Calculated properties

* NiFe (space group R-3m): PBEsol DOS near EF (about ±0.2 eV) 0.915 states/eV per atom, mean magnitude of the group velocity on the Fermi surface 3.450 10⁵ m/s, near-EF spin polarization -43.61 %, highest spin moment of any atom 2.382 μ_B [lab value: Fe0.5Ni0.5 (alloy, Fm-3m): ordered moment 2.54 μB (single crystal, for Fe, 300 K, disordered, neutron scattering)]
* Ca3In (space group Fm-3m): PBE DOS near EF (about ±0.2 eV) 0.697 states/eV per atom, mean magnitude of the group velocity on the Fermi surface 4.195 10⁵ m/s
* MgZnO2 (space group P3m1): PBEsol cell volume per atom 11.8 Å^3/atom
* SnO2 (space group P3221): RPBE+D3 cell volume per atom 17.4 Å^3/atom [lab value: SnO2 (P42/mnm): volume 11.92 Å³/atom (diffraction)]
* Sn3SiO8 (space group Cmmm), at 20 GPa: AM05 hole eff. mass (directional harmonic avg.) 1.415 mₑ
* CoNi4Si10 (space group C2/m), -0.5% biaxial strain in the (001) plane: PBE cell volume per atom 13.2 Å^3/atom
* CuMnO2 (space group P4/mmm), at 4.5 GPa: PBE magnetization M 0.00 Bohr magnetons per atom
* SnSi3C2Ge2 (space group Pmm2): PBEsol cell volume per atom 16.3 Å^3/atom
* B3Al4NAs6 (space group R3m): PET-OMAD-S+D3(BJ) (machine-learned potential) (remark: without LO-TO splitting) highest optical phonon frequency at Γ 933 cm⁻¹
* WSeTe, sheet, +1.2% biaxial strain in its plane: PBEsol+SOC ionization potential (IP) 4.66 eV
* BaSrHfTiO6 (space group Pmmm), uniaxially strained by -2% along [001]: MACE-MPA-0+D3(BJ) (machine-learned potential) cell volume per atom 13.2 Å^3/atom
* MnBiS3 (space group C2/m): LDA magnetization M 0.00 Bohr magnetons per atom